- Cu<sub>3</sub>PS<sub>4</sub> (Pmn2<sub>1</sub>): r²SCAN (remark: doubtful: it includes the strain energy of another functional's geometry) formation energy per atom -0.39 eV per atom
- β-Si<sub>3</sub>N<sub>4</sub> (P6<sub>3</sub>/m): HSE06@PBE theoretical bandgap 5.80 eV [measured: Si3N4 (amorphous): band gap 5.0 eV (stoichiometric)]
- Y<sub>2</sub>O<sub>3</sub> (P-42<sub>1</sub>c), +2.4% biaxial strain in (110), no Poisson relaxation: r²SCAN energy relative to the unstrained structure 9.300 meV/atom, direction-averaged in-plane stress σ<sub>ip</sub> (positive for tension) 3.840 GPa
- ordered Hf<sub>0.75</sub>Ti<sub>0.25</sub>O<sub>2</sub> (Amm2): GGA-PBEsol (remark: doubtful) harmonic mean of the directional hole effective masses 1.542 mₑ
- YI<sub>3</sub>, 2D slab, same cell size and shape as SbI<sub>3</sub>: GGA-PBE frequency of the lowest Γ-point optical mode (negative values denote imaginary frequencies) 29.08 cm-1
- CuSbPCl (P3m1): MACE-MPA-0+D3(BJ) (machine-learned potential) mean atomic volume 19.6 Å3/atom
- GaAlO<sub>3</sub> (R-3c): PBE+D3(BJ) mean atomic volume 9.4 Å3/atom
- rock salt LiH, [111] axis strained uniaxially by +0.8%: GGA-PBEsol energy relative to the unstrained structure 0.044 meV/atom, uniaxial stress σ (positive in tension) 0.818 GPa
- ordered TlCl<sub>0.5</sub>I<sub>0.5</sub> (Amm2), (001) biaxial strain, ε = -1.6%: rev-vdW-DF2 mean atomic volume 34.6 Å3/atom
- Al<sub>2</sub>PI (P-6m2): HSE theoretical bandgap 0.00 eV
- MoNbTi<sub>2</sub>O<sub>8</sub> (C2/m): SevenNet-0 (machine-learned potential) mean atomic volume 11.6 Å3/atom
- tetragonal HfO<sub>2</sub>, (001) biaxial strain, ε = +3%: optB88-vdW mean atomic volume 11.6 Å3/atom [measured: unstrained HfO2 (P21/c): volume 11.53 Å³/atom (diffraction)]
- InCrCN (P4/mmm), same cell size and shape as InTiCN: AM05 density of electronic states g(E) within roughly 0.2 eV on either side of the Fermi level 0.562 states/eV per atom, average Fermi velocity 3.437 10⁵ m/s, spin polarisation in the vicinity of the Fermi level 69.05 %, largest on-site spin moment 2.778 μ_B
- Ge<sub>6</sub>STe<sub>5</sub> (P1), (001) biaxial strain, ε = +1.5%: GGA-PBEsol cell parameter a 4.255 Å, b lattice parameter 7.240 Å, c 10.73 Å, density 5.997 g/cm³, average nearest-neighbour interatomic distance 2.707 Å, smallest first-neighbour distance of germanium 2.502 Å
- SnTa<sub>3</sub>CGe<sub>3</sub> (Cm): r²SCAN mean distance between the Ta site and its first-shell neighbors 2.233 Å
- Zr<sub>2</sub>Ti<sub>2</sub>Hf<sub>3</sub>Si<sub>5</sub> (C2), under 4.5 GPa pressure: PW91 density of electronic states g(E) within roughly 0.4 eV on either side of the Fermi level 0.691 states/eV per atom
- Ti3Ir3GeSi2 (P-6), -1% biaxial strain in the (0001) plane: GGA-PBEsol mean atomic volume 14.3 Å3/atom
- gamma′-TiNi<sub>3</sub>: r2SCAN+rVV10 G<sub>H</sub> 109.7 GPa, Young's modulus E in the Hill approximation 281.8 GPa, single-crystal elastic constant C11 326.0 GPa, single-crystal elastic constant C12 164.4 GPa, single-crystal elastic constant C44 134.5 GPa, Poisson's ratio (Hill) 0.285
- CsCeO2 (P4/mmm), +2% uniaxial strain along [001], other dimensions held: r²SCAN (remark: doubtful) density of electronic states g(E) within roughly 0.2 eV on either side of the Fermi level 0.374 states/eV per atom, spin polarisation in the vicinity of the Fermi level 75.97 %
- A15 Ta3Au (Pm-3n), +0.75% biaxial strain in the (001) plane: DFT-LDA mean atomic volume 17.1 Å3/atom [measured: unstrained Ta3Au (Pm-3n): volume 17.78 Å³/atom (diffraction)]
- ordered ZnS<sub>0.5</sub>Se<sub>0.5</sub> (R3m): PBE+D3 theoretical direct band gap 1.484 eV
- CdZn<sub>2</sub>SnSe<sub>2</sub>Te<sub>2</sub> (Cmm2): HSE06@PBE theoretical bandgap 0.87 eV
- In<sub>2</sub>ScGa<sub>2</sub>AlN<sub>6</sub> (Cm), [001] axis strained uniaxially by +1%: GGA-PBEsol mean atomic volume 13.0 Å3/atom
- monoclinic Na<sub>2</sub>CO<sub>3</sub>, (010) biaxial strain, ε = +2%: GGA-PBE frequency of the lowest Γ-point optical mode (negative values denote imaginary frequencies) -90.19 cm-1, orientationally averaged electronic relative permittivity ε<sub>r</sub>,∞ 2.304, n<sub>∞</sub> (orientational average) 1.518 [measured: unstrained Na2CO3 (C2/m): refractive index 1.535 (powder)]
- AgAu<sub>3</sub>S<sub>2</sub> (C2/m): GGA-PBEsol (remark: doubtful: it includes the strain energy of another functional's geometry) formation energy per atom 0.17 eV per atom
- ordered Ga<sub>1.5</sub>Al<sub>0.5</sub>O<sub>3</sub> (Cm), [001] axis strained uniaxially by -1.5%: CHGNet 0.3.0 (machine-learned potential) energy relative to the unstrained structure 1.239 meV/atom, uniaxial stress σ (positive in tension) -2.607 GPa
- Ni3IrGe2Si2 (I4mm), -3% uniaxial strain along [110]: GGA-PBE density of electronic states g(E) within roughly 0.2 eV on either side of the Fermi level 0.223 states/eV per atom, energy relative to the unstrained structure 0.914 meV/atom, uniaxial stress σ (positive in tension) -1.102 GPa
- LaScO<sub>3</sub> (P3m1), under 4.5 GPa pressure: WC mean atomic volume 13.1 Å3/atom [measured: LaScO3 (Pnma) at ambient pressure: volume 13.31 Å³/atom (diffraction)]
- Zn2InAl3O8 (R-3m), at 4 GPa: r²SCAN electron band mass 0.34 mₑ
- LiSnN (P6<sub>3</sub>mc): r²SCAN formation energy per atom -0.30 eV per atom
- Ga4Al2P5Sb (Cm): GFN1-xTB (tight binding) mean atomic volume 22.8 Å3/atom
- CoPdSn<sub>4</sub> (P4/mmm): MACE-MPA-0 (machine-learned potential) bulk modulus 79 GPa